| Formula | Symmetry | Case | experiment | Functional | Theoretical largest energy gap near the Fermi level [eV] | Theoretical energy gap between occupied and unoccupied states [eV] |
|---|---|---|---|---|---|---|
| rhombohedral AlGa$_2$InO$_6$ | R3 | Pb$_\text{In}$ defect, 1/4 substitution | - | DFT-LDA | 1.399 | 0.000 |
| W3MoS8 | Imm2 | - | Mo0.25W0.75S2 (alloy, P63/mmc): optical gap 1.9 eV (1 layer, reflectance contrast at room temperature) | PBE0@PBE | 2.005 | 2.005 |
| In2GaAl2P5 | Cm | - | - | HSE06@PBE | 2.135 | 2.135 |
| orthorhombic Si$_2$GeN$_4$ | Imma | v$_\text{N}^{×}$ defect (next to 2 Ge and 2 Si), 28-atom simulation cell | - | r²SCAN+D3(BJ)-ATM | 1.234 | 0.000 |